* monoclinic In3YAl2N6 (Cm, No. 8): PET-OMAD-S (machine-learned potential) (remark: without LO-TO splitting) highest zone-center phonon 686 cm⁻¹
* hexagonal BN, +2% strain along the [1-100] axis, no transverse cell relaxation: rev-vdW-DF2 (remark: without LO-TO splitting) highest zone-center phonon 1305 cm⁻¹; vs measured: unstrained BN (hexagonal, AA' stacking, P63/mmc): highest zone-centre phonon = 1366 cm⁻¹ (Raman spectroscopy)
* trigonal ordered Si0.5Ge0.5 (P-3m1, No. 164), +2.4% equibiaxial strain in (0001): GFN1-xTB (tight binding) (remark: without LO-TO splitting) highest zone-center phonon 395 cm⁻¹; vs measured: Si0.5Ge0.5 (diamond-type random alloy, Fd-3m): highest zone-centre phonon = 490 cm⁻¹ (film, 300 K, Raman scattering)
* monoclinic HfPtS4 (P2/m, No. 10): optB88-vdW (remark: without LO-TO splitting) highest zone-center phonon 338 cm⁻¹
* ZnAl2O4 spinel: SevenNet-l3i5 (machine-learned potential) (remark: without LO-TO splitting) highest zone-center phonon 747 cm⁻¹; vs measured: highest zone-centre phonon = 758 cm⁻¹ (single crystal, Raman)
* Zn2PbBi (Pm): GGA-PBEsol (remark: without LO-TO splitting) highest zone-center phonon 183 cm⁻¹
* Hg6ZnS7 (I-4m2): Stillinger-Weber (force field) (remark: without LO-TO splitting) highest zone-center phonon 427 cm⁻¹
* anti-Ruddlesden-Popper Ca4P2O: r2SCAN+rVV10 (remark: without LO-TO splitting) highest zone-center phonon 471 cm⁻¹